Q: What does DFT-r2SCAN give for CaAuSb [P63mc] (+2.4% biaxial strain in the (10-10) plane)?
A: The volume is 26.1 A^3/atom.
In experiments on unstrained CaAuSb (P63/mmc), the volume is 23.85 Å³/atom (diffraction).

Q: What does DFT-PBEsol give for Sc3HfCo4 [Pmmm] (+1.5% biaxial strain in the (001) plane)?
A: The volume is 15.0 A^3/atom.

Q: What does DFT-PBEsol give for Hf5TaAg2 [P-4m2] (+1.2% uniaxial strain along [001])?
A: The volume is 19.5 A^3/atom.

Q: What does rev-vdW-DF2 give for Ge3Bi2Te6 [R-3m]?
A: The volume is 30.4 A^3/atom.
When Ge3Bi2Te6 (R3m) is measured, the volume is 28.37 Å³/atom (diffraction).

Task: estimate the EAM (force field) result for AlMo5 [Cmmm] (+0.75% biaxial strain in the (010) plane).
Answer: volume 16.1 A^3/atom

Task: estimate the BEEF-vdW result for TaSiSe2 [P63/mmc].
Answer: volume 21.9 A^3/atom

Q: What does DFT (LDA) give for MnFe3Co3Pt [P4mm] (-1% biaxial strain in the (001) plane) (remark: not the ground state; doubtful)?
A: The volume is 10.5 A^3/atom.

Q: What does r²SCAN+rVV10 give for Au3InSn2 [P4mm]?
A: The volume is 21.7 A^3/atom.